Simulation summary

crystal & symmetry & case & method & remark & result & experiment \\
\hline
RhCoZnAl & F-43m & (110) surface, 6.2 Å film & SevenNet-l3i5 (machine-learned potential) & - & surface energy 1.7 J/m2 & - \\
Ca2Pd3Sb2 & C2/m & neutral Sb-on-Ca antisite, 28-atom cell, from the pure elements & r²SCAN+SOC & doubtful: it includes the strain energy of another functional's geometry & defect formation energy 1.9 eV & - \\
NbPtGe (11$\bar{2}$0) surface & No. 187 & 10.8 Å thick film & HSE06 & - & theoretical band gap 0.0 eV & bulk NbPtGe (Pnma): band gap 0 eV (metallic, no gap) \\
Ac$_{2}$S$_{2}$Te & No. 164 & - & r2SCAN & - & energy of formation -2.4 eV/atom & - \\
Eu$_{2}$CN$_{2}$Cl$_{2}$ (1 0 0) surface & No. 12 & 9.4 Å thick film & HSE12 & - & electron affinity 1.0 eV & - \\
ScAlN$_{2}$ (11$\bar{2}$0) surface & No. 156 & 6.6 Å thick film & r2SCAN & - & mean distance to the nearest neighbour 1.909 Å; distance between the film's outermost nuclei 5.309 Å; shortest distance between two atoms 1.798 Å & - \\
RhAsTe & No. 29 & - & PBEsol & - & mean electron mass 1.43 m_e & - \\
Al$_{2}$SiS & No. 122 & Zn at the Al position, 1/32 substitution & r2SCAN & - & lattice constant a 5.550 Å; lattice constant c 11.24 Å; mean distance from the doped site to its 4 nearest neighbours 2.425 Å; change in volume per atom -0.106 % & - \\
BaPd$_{2}$Ga (10$\bar{1}$0) surface & No. 194 & 11.4 Å thick film & mBEEF & - & density of states within about 0.2 eV of the Fermi level 0.661 states/eV per atom & - \\
Sr$_{2}$PdZn$_{5}$ & No. 11 & Ga at the Zn position (3-fold site), 1/20 substitution & HSE03 & - & density of states within about 0.4 eV of the Fermi level 0.428 states/eV per atom & - \\
HgRhF6 & R-3 & - & PBEsol & - & density of states within about 0.4 eV of the Fermi level 0.593 states/eV per atom; spin polarisation near the Fermi level -56.55 %; largest spin moment on one atom 0.570 μB & - \\
cubic magnesium peroxide & - & Ca at the Mg position, 1/16 substitution & HSE06 & - & theoretical widest gap near the Fermi level 6.249 eV; theoretical gap between filled and empty levels 6.249 eV & MgO2 (Pa-3): optical gap 4.41 eV (nanostructure, UV-Vis absorption) \\